Calculated properties

Task: estimate the PBEsol result for TiV<sub>2</sub>C<sub>2</sub> (Immm).
Answer: lowest optical-branch frequency at the BZ center (negative for an imaginary mode) 223.5 cm^-1

Task: estimate the LDA+U result for NaLaCu<sub>2</sub>I<sub>6</sub> (R-3).
Answer: direction-averaged hole mass m<sub>h</sub> (harmonic mean) 0.740 m0

Task: estimate the PET-OMat-S (machine-learned potential) result for Na<sub>2</sub>MoF<sub>6</sub> (P-31m).
Answer: shear modulus (VRH average) 21.80 GPa, modulus of elasticity (Hill average) 56.01 GPa, c<sub>11</sub> 65.79 GPa, c<sub>12</sub> 24.62 GPa, c<sub>13</sub> 35.63 GPa and c<sub>33</sub> 68.87 GPa

Q: What does HSE06 give for Pd<sub>4</sub>In<sub>3</sub>Sn<sub>2</sub> (C2/m)?
A: The atomic volume is 19.9 Å³ per atom.

Task: estimate the r2SCAN+rVV10 result for Sc3Au2Cu (P-3m1).
Answer: atomic volume 18.4 Å³ per atom

Q: What does PBEsol+DMFT give for NaCa2Fe2N3 (Cc)?
A: The calculated band-gap energy is 0.39 eV.

Q: What does r2SCAN+D3(BJ) give for AgInP<sub>2</sub>SeS<sub>5</sub> (P1)?
A: The atomic volume is 22.0 Å³ per atom.

Task: estimate the PET-OMat-S (machine-learned potential) result for KBaI<sub>2</sub>Br (Pmmm) (at 1.5 GPa, started as P21/m).
Answer: enthalpy relative to the Pmmm phase -142.0 meV per atom

Task: estimate the vdW-DF3-opt1 result for CaP<sub>4</sub> (P2<sub>1</sub>/c).
Answer: atomic volume 22.7 Å³ per atom

Task: estimate the PBEsol result for CoNiV<sub>2</sub>Sb<sub>4</sub> (P-3m1) (-0.75% biaxial strain in the (0001) plane).
Answer: atomic volume 17.7 Å³ per atom

Q: What does PET-OMat-S (machine-learned potential) give for ScV<sub>2</sub>B<sub>6</sub> (P6<sub>3</sub>/mmc)?
A: The shear modulus (VRH average) is 226.0 GPa, the modulus of elasticity (Hill average) is 517.1 GPa, the highest zone-center phonon frequency of the computed cell is 936.7 cm^-1, the E<sub>rel</sub> (reference: P6/mmm ordering, 50% unlike pairs) is -3.536 meV per atom, the Poisson's ratio (Voigt–Reuss–Hill average) is 0.144 and the longitudinal wave speed c<sub>L</sub> in a polycrystal is 10.86 km s⁻¹.

Task: estimate the HSE06+BSE result for SrTa<sub>2</sub>O<sub>6</sub> (strontium metatantalate) (P4/mmm).
Answer: median optical transition energy 6.560 eV

Task: estimate the r²SCAN result for Ag3NbSeTe3 (R3m).
Answer: calculated minimum direct band gap 1.662 eV

Q: What does TASK give for HfVBr6 (P-31m) (spins up-up-down)?
A: The maximum local spin moment is 2.579 μ_B.

Task: estimate the r²SCAN result for NbV<sub>5</sub> (P-3m1).
Answer: unit-cell edge length a 4.307 angstrom, c 5.267 angstrom, density ρ 6.821 g cm⁻³ and mean nearest-neighbor separation 2.557 angstrom

Measurements on HgS (P3221) find a band gap of 2.1 eV (red HgS).
Q: What does HSE06+D3 give for cinnabar (HgS) (P3221) (remark: doubtful: two programs disagree under rev-vdW-DF2)?
A: The calculated minimum direct band gap is 2.611 eV.

In experiments on unstrained ZnS (F-43m), the electron mass is 0.2 m_e (infrared cyclotron resonance in pulsed fields).
Q: What does HSE06 give for 6H-zinc sulfide (+1.5% uniaxial strain along [11-20])?
A: The m<sub>e</sub>* is 0.20 m0.

Q: What does TM give for C20H28O4 (P-1) (remark: doubtful: it includes the strain energy of another functional's geometry)?
A: The heat of formation is -0.20 eV/atom.

Task: estimate the MACE-MPA-0 (machine-learned potential) result for Co<sub>2</sub>NiCu<sub>3</sub> (P3m1).
Answer: heat of formation 0.09 eV/atom

Q: What does OFR2 give for TiWIr6 (P-6m2)?
A: The atomic volume is 14.3 Å³ per atom.

Q: What does SevenNet-l3i5 (machine-learned potential) give for Ta<sub>8</sub>CP<sub>3</sub> (P422)?
A: The bulk elastic modulus is 226 GPa.

Task: estimate the r²SCAN result for Ca<sub>2</sub>Nb<sub>2</sub>O<sub>7</sub> (calcium pyroniobate) (C2/m) (remark: doubtful).
Answer: direction-averaged hole mass m<sub>h</sub> (harmonic mean) 1.914 m0

Q: What does PBEsol give for Nb<sub>2</sub>WMo<sub>4</sub> (Fmm2) (+2.4% uniaxial strain along [010])?
A: The atomic volume is 16.1 Å³ per atom.

Task: estimate the r²SCAN result for ScSH (P-6m2).
Answer: heat of formation -1.57 eV/atom

Task: estimate the DD-RSH-CAM result for C<sub>2</sub>H<sub>18</sub>CdN<sub>2</sub>O<sub>12</sub>S<sub>2</sub> (P-1) (-0.8% biaxial strain in the (001) plane).
Answer: calculated minimum direct band gap 10.09 eV

Task: estimate the HSE06+D3 result for C4H20B4Cl2N2O6 (P-1).
Answer: unit-cell edge length a 5.258 angstrom, cell parameter along the b axis 8.564 angstrom, c 9.149 angstrom, density ρ 1.415 g cm⁻³, mean nearest-neighbor separation 1.152 angstrom and minimum first-shell distance around Cl 2.064 angstrom

Q: What does r2SCAN+D3(BJ) give for HfZr2S5Te (P1) (P1 order with 44% unlike pairs)?
A: The E<sub>rel</sub> (reference: P1 ordering, 67% unlike pairs) is -0.019 meV per atom.

In the lab, TiPt3 (Pm-3m) shows a volume of 14.80 Å³/atom (diffraction).
Q: What does PBEsol+D3(BJ) give for L12 TiPt<sub>3</sub> (Pm-3m)?
A: The atomic volume is 14.4 Å³ per atom.

Q: What does TPSS give for Hf2GeSiO8 (P2/m)?
A: The direction-averaged hole mass m<sub>h</sub> (harmonic mean) is 1.683 m0.

Task: estimate the GLLB-SC result for Mg<sub>2</sub>Ge<sub>2</sub>P<sub>3</sub>As (C2).
Answer: m<sub>e</sub>* 0.42 m0

Task: estimate the revPBE0 result for In<sub>4</sub>Al<sub>3</sub>P<sub>3</sub>As<sub>4</sub> (R3m) (at 4.5 GPa).
Answer: calculated minimum direct band gap 2.596 eV

Task: estimate the rVV10 result for CSe<sub>2</sub> (carbon diselenide) (P4<sub>2</sub>/mnm) (remark: doubtful).
Answer: direction-averaged hole mass m<sub>h</sub> (harmonic mean) 0.943 m0